DFT results

compound; symmetry; case; functional; remark; result; observed
manganese iron silicide (MnFe3Si4); #146; -; PBEsol; -; magnetization M 0.11 μB per atom; -
Ba2Ag2ZnO2Se2; #139; -; PBEsol; -; incompressibility 72 GPa; -
Al6PSb5; #47; at 4.5 GPa; BEEF-vdW; -; atomic volume 20.0 Å3/atom; -
cesium calcium cadmium sulfide (Cs2CaCd2S4); #12; -; PBEsol; -; formation energy -1.22 eV per atom; -
LaAg2Sn2 intermetallic; #139; -; HSE06; doubtful: it includes the strain energy of another functional's geometry; formation energy -0.51 eV per atom; -
SnGe2SSe2; #44; -; HSE06; -; calculated Eg^dir 0.178 eV; -
VPd3; P63/mmc; -; PBEsol; -; "S-wave velocity of the polycrystalline material 2.644 km/s; Debye temperature ΘD from the average sound velocity 366.1 K"; VPd3 (I4/mmm): transverse speed of sound = 2.664 km/s (polycrystal, ultrasonic)
Ru7Co intermetallic; #225; +1.6% biaxial strain in the (001) plane; GFN1-xTB (tight binding); -; "E_strain 9.110 meV/atom; ⟨σ∥⟩ (tension positive) 5.629 GPa"; -